Simulation summary

crystal, space group, case, theory, remark, highest zone-center phonon [cm⁻¹], experiment
NaHf2N3, No. 164, +0.5% isotropic strain within the (0001) plane, BLYP, without LO-TO splitting, 611, -
FeRu3Ga12, No. 38, -, DFT-PBEsol, without LO-TO splitting, 328, -
Ga5PBi3Sb, No. 44, -, DFT-PBEsol, without LO-TO splitting, 287, -
In3AlP3As, No. 38, +1.2% isotropic strain within the (010) plane, DFT (r2SCAN), without LO-TO splitting, 393, -
KAgZn3O4, No. 8, -, DFT (r2SCAN), without LO-TO splitting, 603, -
Nb2W3Mo4, No. 164, +0.5% isotropic strain within the (0001) plane, PET-MAD-S 1.6 (machine-learned potential), without LO-TO splitting, 219, -
ScAuS2, R3m, -, DFT-PBEsol, without LO-TO splitting, 394, -
InGa3PSb3, No. 156, uniaxial strain ∥ [1-100]: -3%, DFT-PBEsol, without LO-TO splitting, 313, -
SnGe3S4, No. 6, +2.4% isotropic strain within the (001) plane, r2SCAN+rVV10, without LO-TO splitting, 332, -
Zn2PtO4, Cmmm, -, DFT-PBEsol, without LO-TO splitting, 580, -
Sc3Ir2Zn, No. 123, -, PET-OMAD-S (machine-learned potential), without LO-TO splitting, 297, -
Ni8Sn, I4/mmm, "+3% biaxial strain in the (001) plane, other dimensions held", DFT (r2SCAN), without LO-TO splitting, 242, -
LaCuSe2, C2/m, -, DFT-PBEsol, without LO-TO splitting, 199, -
Mg4Au3Ga, No. 123, -, hybrid DFT (HSE06), without LO-TO splitting, 263, -
CaZnGe, No. 186, P = 0.5 GPa, SevenNet-l3i5 (machine-learned potential), doubtful: it relaxed to a cell whose proportions differ from the given one's by over 8%; without LO-TO splitting, 229, -
CsKBe2Br6, No. 8, +0.75% isotropic strain within the (100) plane, DFT-PBEsol, without LO-TO splitting, 541, -
Zr2MoAu, No. 225, -, DFT-PBEsol, without LO-TO splitting, 189, -
Ba2CN2O, No. 166, -, MACE-MPA-0 (machine-learned potential), without LO-TO splitting, 2082, -
Ti2Sn, P63/mmc, -1.5% biaxial strain in the (0001) plane, HSE12, without LO-TO splitting, 300, -
CdZn2SSe2, Cm, -, DFT-PBEsol, without LO-TO splitting, 300, -
YPdZnSi2, No. 119, -, MACE-MPA-0 (machine-learned potential), without LO-TO splitting, 449, -
ZrGe, No. 63, +3% isotropic strain within the (001) plane, DFT (r2SCAN), without LO-TO splitting, 241, -
BeCdO2, No. 122, P = 6 GPa, PBEsol+D3(BJ)-ATM, without LO-TO splitting, 768, -
Mg4CdS5, No. 160, -, PET-MAD-S 1.6 (machine-learned potential), without LO-TO splitting, 413, -
VMoF6, R-3, +1.5% uniaxial strain along [11-20], DFT-PBEsol, without LO-TO splitting, 504, -
KAgBr2, No. 129, -, MACE-MPA-0+D3(BJ) (machine-learned potential), without LO-TO splitting, 176, -
ZnInGaS4, I-4, on the lattice of ZnInGaSe4, DFT-PBEsol, without LO-TO splitting, 313, -
CrTiCoSi, No. 216, -, DFT-PBEsol, without LO-TO splitting, 333, -
Mo3HfCN3, No. 99, -, DFT-PBEsol, without LO-TO splitting, 579, -
SrMg2Bi2, P-3m1, -, DFT (r2SCAN), without LO-TO splitting, 234, -
scheelite-type HfSiO4, I41/a, -2.4% biaxial strain in the (110) plane, DFT-PBEsol, without LO-TO splitting, 917, unstrained HfSiO4 (I41/amd): highest zone-centre phonon = 1018 cm⁻¹ (Raman spectroscopy)
B2NP, Pmn21, -, DFT (r2SCAN), without LO-TO splitting, 990, -